First-principles data

Crystal, Symmetry, System, Method, Result, measured
SrBiFeMnO6, R3, -1.5% uniaxial strain along [0001], LDA, maximum site-projected spin moment 3.765 μB, -
tetragonal ordered AlAs0.5Sb0.5, P-4m2, +2% biaxial strain parallel to (001), revPBE, V/N 28 Å3/atom, -
HfTi3O8, Cmmm, -1% uniaxial strain along [100], GFN1-xTB (tight binding), V/N 10 Å3/atom, -
V2SSe2, P-3m1, at 4 GPa, LDA (VWN), electronic DOS in a window of about ±0.2 eV centered on the Fermi energy 0.702 states/eV per atom; maximum site-projected spin moment 0.000 μB, -
cubic TiO2, Fd-3m, -, GLLB-SC, calculated lowest direct band-gap energy E_dir 5.715 eV, "TiO2 (anatase, I41/amd): smallest direct gap = 3.98 eV (experiment quoted from earlier work)"
BaSrHfTiO6, Pmmm, +1% biaxial strain in the (001) plane, PBE, unit cell dimension a 4.150 Å; cell parameter along the b axis 5.822 Å; c lattice constant 5.731 Å; density 6.563 g/cm³; mean nearest-neighbour (NN) spacing 2.188 Å; distance from hafnium to the closest atom in its first coordination shell 2.075 Å, -
orthorhombic Au3TaS2Te2, Cmm2, "-2.4% equibiaxial strain in (010), other strain components zero", LDA, calculated Eg 0.6 eV, -
cubic BiPb2TaO6, Fm-3m, -, SevenNet-l3i5 (machine-learned potential), V/N 16 Å3/atom, -